[LDA] Sb4Se3Te3, sheet, +1.5% biaxial strain in its plane (remark: doubtful: the gap is so narrow that the bands may be inverted): conduction-band effective mass = 0.10 m₀
[PW91] wurtzite SiGe (P63mc), -1% uniaxial strain along [1-100]: calculated band-gap energy = 0.4 eV; vs experimental value: Si0.5Ge0.5 (alloy, amorphous): optical gap = 1.43 eV (film, hydrogenated a-Si,Ge:H, about 50 at.% Ge, magnetron sputtered, Tauc plot)
[LDA] HfMn6Sn6 (P6/mmm), spins ferromagnetic: near-Fermi-level density of states (DOS, window half-width ≈ 0.4 eV) = 0.649 states/eV per atom, spin polarization near the Fermi level = -0.80 %, highest spin moment of any atom = 2.226 Bohr magnetons; vs experimental value: HfMn6Sn6 (P6/mmm): ordered moment = 2.18 μB (powder, for Mn, 2 K, neutron diffraction)
[HSE06@PBE] ordered Mg0.25Zn0.75S (#156): calculated min. direct gap = 3.556 eV; vs experimental value: Mg0.25Zn0.75S (alloy, P63mc): band gap = 3.95 eV (film, 300 K, optical transmission)
[PBE+U] Au1 Co1 F6 Tl2 (#2): magnetic moment per atom = 0.0 μB/atom
[SevenNet-l3i5 (machine-learned potential)] Ga-I, biaxial ε_∥ = +3.6%, (100) plane: strain energy = 4.746 meV per atom, average of the two in-plane principal stresses (tension taken as positive) = 0.950 GPa
[MACE-MPA-0 (machine-learned potential)] Al2PAs (P3m1), +3% biaxial strain in the (0001) plane, other dimensions held: strain energy = 23.88 meV per atom, average of the two in-plane principal stresses (tension taken as positive) = 5.457 GPa
[LDA] In1 N3 Sc2 (#164): B_0 = 215 GPa
[PBE0@PBE] Pb1 Se2 Zn1 (#156): calculated min. direct gap = 2.482 eV
[PBE] Mn1 O3 V1 (#148), under an applied pressure of 1.5 GPa: highest spin moment of any atom = 4.065 Bohr magnetons
[PBE] NiCuAl2 (P4/mmm), +2% biaxial strain in the (001) plane (remark: without LO-TO splitting): ω_max(Γ) = 358 1/cm
[PBEsol0] H3 Li1 O3 Si1 (#33): calculated min. direct gap = 7.205 eV
[r2SCAN] La3CoSnO8 (Cmcm): highest spin moment of any atom = 2.940 Bohr magnetons
[PBEsol] Se1 Te1 W1 (#186), biaxial ε_∥ = +0.75%, (0001) plane: calculated min. direct gap = 1.302 eV
[PBEsol] MgB2 (P6/mmm), on the lattice of AlB2 (remark: without LO-TO splitting): ω_max(Γ) = 749 1/cm
[PBEsol] O6 Sn1 Sr2 Zr1 (#25), under an applied pressure of 12 GPa: volume per atom = 13 Å^3/atom